Simulation summary

orthorhombic HfTi2SiO8 [Cmmm, orthorhombic]; LAK; calculated band gap 2.33 eV
orthorhombic Sr4Cu2O4BrClI2 [Amm2, orthorhombic]; HSE (remark: doubtful); calculated band gap 1.27 eV
Ca2SCl2 [R-3m], sheet, 2 layers; rev-vdW-DF2; calculated band gap 3.64 eV
trigonal In2Al2NP3 (11-20) surface [P3m1, trigonal], 9.6 Å slab; HSE; calculated band gap 1.56 eV
hexagonal HfPdIn (10-10) surface [P-62m, hexagonal], 19.7 Å slab; HISS; calculated band gap 0.00 eV
tetragonal MnCoS2 [P-4m2, tetragonal], nanosheet, thickness of 2 layers; LDA; calculated band gap 0.00 eV
Ca2LaTaO6 [C2/m], (010) surface, 5.9 Å film; HISS; calculated band gap 4.50 eV
trigonal PbCd2STe2 [P3m1, trigonal]; sX-LDA; calculated band gap 1.21 eV
orthorhombic ordered YAs0.75Sb0.25 [Cmmm, orthorhombic]; GGA-PBEsol; calculated band gap 0.00 eV
tetragonal CaCu4Zn2 (101) surface [I4/mmm, tetragonal], 3.9 Å slab; WC; calculated band gap 0.00 eV
tetragonal HfZrCN (100) surface [I-4m2, tetragonal], 4.6 Å slab; HSE; calculated band gap 0.00 eV
orthorhombic In2Al3P3As2 (100) surface [Imm2, orthorhombic], 8.1 Å slab; r²SCAN; calculated band gap 1.53 eV
NbInS2 [P-6m2], (11-20) surface, 6.6 Å film; HSE12s; calculated band gap 0.00 eV
cubic lead diselenide (110) surface [Pa-3, cubic], 10.1 Å slab; HSE; calculated band gap 1.56 eV
cubic Mn3IrSi (001) surface [P213, cubic], 12.5 Å slab; GAM; calculated band gap 0.00 eV
tetragonal magnesium selenate (100) surface [I-4, tetragonal], 5.4 Å slab; N12-SX; calculated band gap 5.88 eV
tetragonal SrScPd2Al (100) surface [I-4m2, tetragonal], 4.3 Å slab; HSE12s+SOC; calculated band gap 0.00 eV
Mg4ZrAg5 [P4/mmm], (110) surface, 8.9 Å film; HSE; calculated band gap 0.00 eV
monoclinic ordered Al0.25In0.75S [Pm, monoclinic]; r²SCAN (remark: doubtful: it relaxed to a cell whose proportions differ from the given one's by over 8%); calculated band gap 2.29 eV
Sr4Ir2CdIn3 [Cm]; HSE12s; calculated band gap 0.00 eV
monoclinic Hf4NbMoC4N2 [C2, monoclinic]; HISS+SOC; calculated band gap 0.00 eV
Nb2WTiC4 [R3m], (11-20) surface, 4.6 Å film; HSE; calculated band gap 0.00 eV
tetragonal ordered Hf0.75Zr0.25C (110) surface [P4/mmm, tetragonal], 4.6 Å slab; HISS; calculated band gap 0.00 eV
orthorhombic calcium orthostannate (100) surface [Pbam, orthorhombic], 14.3 Å slab; HSE12s; calculated band gap 3.26 eV; vs expt.: bulk Ca2SnO4 (Pbam): band gap = 5.05 eV
tetragonal BaCdAsF [P4/nmm, tetragonal]; HSE; calculated band gap 1.71 eV
orthorhombic WAlO4 (100) surface [Cmmm, orthorhombic], 6.3 Å slab; WC; calculated band gap 0.00 eV
Y2LuScO6 [P-6m2]; HSE; calculated band gap 4.88 eV
hexagonal HfV6Sn6 (10-11) surface [P6/mmm, hexagonal], 8.3 Å slab; HSE; calculated band gap 0.00 eV
MgZrSb [I4/mmm], (001) surface, 22.1 Å film; HSE12s+SOC; calculated band gap 0.00 eV
tetragonal CaGa3Al (100) surface [I4mm, tetragonal], 10.8 Å slab; r²SCAN; calculated band gap 0.00 eV
trigonal SnB2O3F2 [P31m, trigonal], nanosheet, 1 monolayer; optB88-vdW; calculated band gap 4.23 eV; vs expt.: bulk SnB2O3F2 (P31m): band gap = 5.1 eV (powder, UV-vis reflectance)
orthorhombic BaCdO2 [Pnma, orthorhombic]; r2SCAN-L; calculated band gap 1.27 eV